DFT results

Q: What does revPBE give for Ba2BiTaO6 (space group #25)?
A: The formation energy from the elements is -2.3 eV per atom.

Task: estimate the PET-MAD-S 1.6 (machine-learned potential) result for YAl2N3 (space group #164).
Answer: K0 208 GPa

Task: estimate the PBEsol result for LaMn2Ge2 (space group I4/mmm) (-4.5% biaxial strain in the (001) plane, other dimensions held).
Answer: DOS near EF (about ±0.2 eV) 0.640 states/eV per atom, spin polarization near the Fermi level -11.27 % and maximum local spin moment 2.000 Bohr magnetons
As measured, LaMn2Ge2 (I4/mmm) has an ordered moment of 3.13 μB (for Mn, roughly, the total of in-plane spiral and ferromagnetic components, at 28 K, by neutron diffraction, on a powder).

Q: What does PBEsol give for Sr3Bi2O8 (space group #166)?
A: The lowest optical phonon frequency at Γ (imaginary shown as negative) is -125.4 cm⁻¹.

Q: What does HSE06 give for Sr4ZrTi3O12 (space group #47)?
A: The theoretical band gap is 3.5 eV.

Task: estimate the MACE-MPA-0 (machine-learned potential) result for MgCdNF (space group #156) (under an applied pressure of 1.5 GPa) (remark: without LO-TO splitting).
Answer: highest-frequency Γ mode without LO–TO splitting 545 cm⁻¹

Task: estimate the MACE-MPA-0 (machine-learned potential) result for HgGeSb2 (space group #160).
Answer: G_VRH 9.75 GPa, Hill Young's modulus EH 27.12 GPa, elastic constant C11 59.86 GPa, elastic constant C12 38.64 GPa, elastic constant C13 30.92 GPa and elastic constant C33 53.91 GPa

Q: What does revTPSS give for BiFeO3 (space group #161) (+1% (0001) biaxial strain) (remark: not the ground state)?
A: The theoretical band gap is 0.0 eV.

Q: What does HSE06@PBE give for Ca2SnO4 (space group Pbam) (-0.5% uniaxial strain along [001])?
A: The theoretical band gap is 4.3 eV.
Experimentally, unstrained Ca2SnO4 (Pbam) has a band gap of 5.05 eV.

Q: What does r2SCAN give for an isolated sheet of HfSn2S5Se (biaxially strained in plane by +1.5%)?
A: The total energy per atom referenced to zero strain is 4.770 meV/atom and the average in-plane stress (tensile positive) is 1.314 N/m.

Task: estimate the mBJ result for HfTiO4 (space group P-4m2) (remark: doubtful).
Answer: CBM effective mass 1.71 m_e

Task: estimate the PBEsol result for CeRhHg2In3 (space group P-4m2).
Answer: total magnetic moment per atom 0.1 Bohr magnetons per atom

Q: What does PBEsol give for CoZnO2 (space group Cm)?
A: The cell length a is 5.469 angstrom, the unit-cell parameter b is 3.183 angstrom, the lattice constant c is 5.552 angstrom, the crystallographic density Dx is 5.678 g/cm^3, the average distance from each atom to its closest neighbor is 1.929 angstrom and the cell angle beta (conventional cell) is 108.9 degrees.

Q: What does PBE give for Li2TaNbO6 (space group #148) (under an applied pressure of 6 GPa)?
A: The CBM effective mass is 0.64 m_e.

Q: What does LDA give for B3N2P (space group #44) (+1.6% uniaxial deformation along [100], cell otherwise fixed)?
A: The CBM effective mass is 0.31 m_e.

Q: What does PBEsol give for B1 CrN (remark: not the ground state; without LO-TO splitting)?
A: The highest-frequency Γ mode without LO–TO splitting is 275 cm⁻¹.
In experiments on CrN (Fm-3m), the highest zone-centre phonon is 403 cm⁻¹ (film, 300 K, far-infrared ellipsometry).

Q: What does PBEsol give for NbP (space group P-6m2) (-0.75% biaxial strain in the (10-10) plane)?
A: The DOS near EF (about ±0.2 eV) is 0.294 states/eV per atom, the Fermi velocity averaged over the Fermi surface is 3.135 10⁵ m/s, the total energy per atom referenced to zero strain is 2.326 meV/atom and the average of the two in-plane principal stresses (tension taken as positive) is -2.850 GPa.

Task: estimate the PBE+D3(BJ) result for V2WMoS8 (space group #187) (+1% [1-100] uniaxial strain).
Answer: theoretical band gap 0.0 eV

Task: estimate the PBEsol result for SrPb3 (space group #221) (-3% biaxial (001) strain at constant perpendicular cell length) (remark: doubtful).
Answer: DOS near EF (about ±0.2 eV) 0.372 states/eV per atom, Fermi velocity averaged over the Fermi surface 4.889 10⁵ m/s and total energy per atom referenced to zero strain 17.05 meV/atom

Q: What does PBEsol give for Co2NiCu (space group #139)?
A: The volume is 11 Å³/atom.

Q: What does GFN1-xTB (tight binding) give for Bi3Se4Br (space group #12) (-0.8% [010] uniaxial strain)?
A: The total energy per atom referenced to zero strain is 0.326 meV/atom and the uniaxial stress σ (positive in tension) is -0.527 GPa.

Q: What does MACE-MPA-0 (machine-learned potential) give for PbSb (space group #123)?
A: The formation energy from the elements is 0.1 eV per atom.

Q: What does PBEsol give for AuSbV2O7 (space group #5) (+1.5% (001) biaxial strain)?
A: The CBM effective mass is 1.86 m_e.

Q: What does PBEsol give for Mg3SSe2 (space group #44)?
A: The crystallographic density Dx is 2.925 g/cm^3, the average distance from each atom to its closest neighbor is 2.490 angstrom, the cell length a is 4.130 angstrom, the unit-cell parameter b is 12.39 angstrom, the lattice constant c is 5.832 angstrom and the average nearest-neighbor distance at the 4-coordinate Mg site is 2.529 angstrom.